In the lab, Si (Fd-3m) shows a band gap of 1.11 eV (cubic). Calculations on diamond cubic Si (Fd-3m, no. 227) with HSE06 yield a calculated VBM–CBM gap of 1.18 eV.
Calculations on Hf$_{2}$Sn$_{2}$SeS$_{7}$ (P1, no. 1) (+0.5% (001) biaxial strain) with PET-MAD-S 1.6 (machine-learned potential) yield a strain-induced change in total energy of 0.455 meV/atom and a mean in-plane normal stress in the tension-positive convention of 0.726 GPa.
With LDA, we obtain for TiSiO4 (Cmmm) (+3% biaxial strain in the (001) plane) a calculated VBM–CBM gap of 1.08 eV.
Calculations on Na$_{5}$AuO$_{2}$S (P4/mmm, no. 123) with PBE yield a lattice parameter a of 4.593 angstrom, a c-axis lattice parameter of 8.558 angstrom, a ρ of 3.458 g/cm^3, an average nearest-neighbor distance ⟨d$_{NN}$⟩ of 2.289 angstrom, a shortest S–X distance (X in the first shell) of 3.033 angstrom and a largest S–ligand distance in the first coordination shell of 3.248 angstrom.
Calculations on ordered Ge$_{0.1}$Si$_{0.9}$ (I-4, no. 82) with PET-OMat-S (machine-learned potential) yield a compression modulus of 84 GPa.
With r2SCAN, we obtain for NiCu (Pm-3m) (remark: doubtful: it includes the strain energy of another functional's geometry) a formation energy of 0.13 eV atom⁻¹.
Calculations on SrPbTi$_{2}$O$_{6}$ (P4/mmm, no. 123) (-0.75% (001) biaxial strain) with revTPSS (remark: doubtful) yield a harmonic average of the effective mass of holes over crystal directions of 1.383 m_e.
Calculations on La$_{4}$N$_{2}$S$_{3}$ (Pnnm, no. 58) with SevenNet-l3i5 (machine-learned potential) yield a formation energy of -1.97 eV atom⁻¹.
With HSE06@PBE, we obtain for SiGe$_{2}$N$_{4}$ (I-42d, no. 122) (-1.5% (001) biaxial strain) a calculated direct band gap of 4.426 eV.
In experiments on FePt (P4/mmm), the net moment is 1.7 μB/atom. With PBE, we obtain for L10 FePt a net magnetization of 1.61 μB/atom.
Calculations on Ba$_{2}$LaAg$_{3}$O$_{6}$ (P4/mmm, no. 123) with PBEsol yield a V/N of 17.2 Å³/atom.
Calculations on SnCSi$_{2}$O$_{8}$ (C2, no. 5) with PBE (remark: doubtful) yield a harmonic average of the effective mass of holes over crystal directions of 3.637 m_e.
With PBEsol, we obtain for Co$_{6}$Pd (P-3m1, no. 164) a V/N of 11.1 Å³/atom.
With PET-MAD-S 1.6 (machine-learned potential), we obtain for ordered Mg$_{0.5}$Zn$_{0.5}$O (Pmn2$_{1}$, no. 31) (+0.8% (001) biaxial strain) a V/N of 11.9 Å³/atom.
Calculations on ordered Zn$_{0.25}$Hg$_{0.75}$Te (Cm, no. 8) with PBEsol yield a V/N of 33.0 Å³/atom.
With EAM (force field), we obtain for Ti$_{3}$Ni$_{2}$Al$_{4}$ (C222, no. 21) (remark: doubtful: it relaxed to a cell whose proportions differ from the given one's by over 8%) a V/N of 16.1 Å³/atom.
With MACE-MPA-0 (machine-learned potential), we obtain for TaNbN2 (P3m1) a VRH shear modulus G of 42.78 GPa, a Hill Young's modulus E$_{H}$ of 120.8 GPa, an elastic constant C$_{11}$ of 280.6 GPa, an elastic constant C$_{12}$ of 198.7 GPa, an elastic constant C$_{13}$ of 195.8 GPa and an elastic constant C$_{33}$ of 301.8 GPa.
Experiment gives BN (zincblende, F-43m) an electronic permittivity of 4.5. With PBE, we obtain for w-BN (P6$_{3}$mc, no. 186) a min. optical phonon freq. at Γ (imag. as negative) of 474.2 1/cm and a relative permittivity ε$_{r}$ (electronic contribution, averaged over directions) of 4.555.
Experiment gives unstrained LaAlO3 (pseudocubic perovskite, R-3c) a density of 6.51 g/cm³ (single crystal, 298 K). Calculations on cubic LaAlO$_{3}$ (Pm-3m, no. 221) (under uniaxial strain of +1.5% in the [110] direction) with PBE yield a ρ of 6.363 g/cm^3, an average nearest-neighbor distance ⟨d$_{NN}$⟩ of 2.064 angstrom, a shortest La–X distance (X in the first shell) of 2.691 angstrom, a largest La–ligand distance in the first coordination shell of 2.735 angstrom and an average transverse strain of -0.313 %.
Calculations on RbPb$_{2}$PBr$_{2}$ (P-6m2, no. 187) with RPBE yield a min. optical phonon freq. at Γ (imag. as negative) of 29.09 1/cm.
Calculations on ScGaB2N4 (P-42m) with PBEsol yield an elastic constant C$_{13}$ of 165.8 GPa, an elastic constant C$_{33}$ of 470.6 GPa, an elastic constant C$_{44}$ of 51.89 GPa, a Poisson's ratio ν$_{H}$ in the Hill approximation of 0.344, a longitudinal acoustic velocity (polycrystalline average) of 8.771 km/s and a polycrystalline transverse sound velocity of 4.279 km/s.
Calculations on InGa$_{2}$PAs$_{2}$ (I-4m2, no. 119) with PET-MAD-S 1.6 (machine-learned potential) yield a V/N of 23.7 Å³/atom.
Calculations on InGaAlAs3 (P3m1) with PBEsol yield an elastic constant C$_{44}$ of 29.94 GPa, a Poisson's ratio ν$_{H}$ in the Hill approximation of 0.274, a Vickers hardness H$_{V}$ from an empirical formula of 5.177 GPa, a longitudinal acoustic velocity (polycrystalline average) of 4.732 km/s, a polycrystalline transverse sound velocity of 2.640 km/s and a θ$_{D}$^el of 301.1 K.
Calculations on ordered Cd$_{0.5}$Zn$_{0.5}$Se (P3m1, no. 156) (+1.5% strain along the [0001] axis, no transverse cell relaxation) with PBEsol yield a harmonic average of the effective mass of holes over crystal directions of 0.178 m_e, a strain-induced change in total energy of 1.681 meV/atom and a uniaxial stress (tension positive) of 1.607 GPa.